Computed values

CuGaSTe in Cc
functional: DFT-PBEsol
electron effective mass: 0.08 mₑ

SiSSe in P21/c, -1% uniaxial strain along [001]
functional: GLLB-SC
remark: doubtful
hole effective mass (harmonic mean over directions): 1.642 mₑ

AgAl2AsSe2 in #119
functional: DFT-PBEsol
hole effective mass (harmonic mean over directions): 0.280 mₑ
VRH shear modulus G: 22.64 GPa
Young's modulus (Voigt–Reuss–Hill average): 60.84 GPa
C11: 105.3 GPa
C12: 33.28 GPa

NbVRu3Pb2 in #160
functional: PET-OMAD-S (machine-learned potential)
enthalpy of formation: 0.15 eV atom⁻¹

ScMo5 in #12
functional: DFT-PBEsol
remark: without LO-TO splitting
highest optical phonon frequency at Γ: 294 cm⁻¹

Pd3Ag2 in #123, +2% biaxial strain in (001), no Poisson relaxation
functional: AM05
average DOS within approximately ±0.2 eV of the Fermi level: 0.906 states/eV per atom

InGa7Se5S3 in P3m1, at 4.5 GPa
functional: GLLB-SC
theoretical minimum direct energy gap: 1.784 eV

MgMnIrPt in F-43m
functional: DFT-r2SCAN
remark: not the ground state
net magnetization: 1.11 μB per atom

LiAgPb2S3 in #8, lattice parameters set to NaLiPb2S3 values
functional: rVV10
electron effective mass: 0.37 mₑ

Mg4Zn3O7 in R3m, -4.5% biaxial strain in the (11-20) plane, other dimensions held
functional: DFT-PBEsol
electron effective mass: 0.37 mₑ

Ta2HfC in #194, under 15 GPa pressure
functional: PET-OMat-S (machine-learned potential)
V/N: 14.9 Å3/atom

α-carbon tetrafluoride in #15, under 4 GPa pressure
functional: HSE06+D3
remark: doubtful: the pseudopotential, basis or grid may have caused an error
theoretical energy band gap: 12.58 eV

1T-hafnium diselenide in #164, shear strain of +1.12% between the [11-20] and [1-100] directions
functional: HSE06+D3
theoretical minimum direct energy gap: 2.148 eV
energy relative to the unstrained structure: 0.134 meV per atom
shearing stress (τ): 0.549 GPa
measured: unstrained HfSe2 (1T, P-3m1): smallest direct gap 2.02 eV (reflectivity)

SnNS3 in #148
functional: rev-vdW-DF2
remark: doubtful: it relaxed to a cell whose proportions differ from the given one's by over 8%
V/N: 20.0 Å3/atom

Hg3SnTe3S in #8
functional: DFT-PBEsol
V/N: 26.4 Å3/atom

SnAsSe in Pnna
functional: rev-vdW-DF2
V/N: 29.1 Å3/atom

Ca2CdPBi in Cmc21, -1.5% uniaxial strain along [100]
functional: r2SCANh
theoretical minimum direct energy gap: 0.916 eV

LaEuMn2O6 in #123
functional: PET-OMat-S (machine-learned potential)
C44: 88.49 GPa
Voigt-Reuss-Hill Poisson ratio ν_VRH: 0.273
longitudinal acoustic velocity (polycrystalline average): 6.285 km s⁻¹
aggregate shear-wave velocity V_S: 3.514 km s⁻¹
elastic Debye temperature θ_D: 509.3 K

CdCN2 (cadmium cyanamide) in #166, -0.8% (0001) biaxial strain
functional: GLLB-SC
remark: doubtful
hole effective mass (harmonic mean over directions): 0.678 mₑ

Ba2PBr in #166
functional: SevenNet-l3i5 (machine-learned potential)
remark: without LO-TO splitting
highest optical phonon frequency at Γ: 196 cm⁻¹

B5AlN4P2 in #146, -0.5% (0001) biaxial strain
functional: PBE0
theoretical energy band gap: 3.94 eV

Cs3H2F in #71
functional: DFT-PBEsol
bulk modulus B: 14 GPa

Sn2Hg2ZnSe5 in #119
functional: DFT-r2SCAN
hole effective mass (harmonic mean over directions): 1.792 mₑ

ZrIrSi in #62, lattice parameters set to NbIrSi values
functional: DFT-PBEsol
theoretical energy band gap: 0.00 eV
measured: unstrained ZrIrSi (Pnma): band gap 0 eV (a metal, no gap)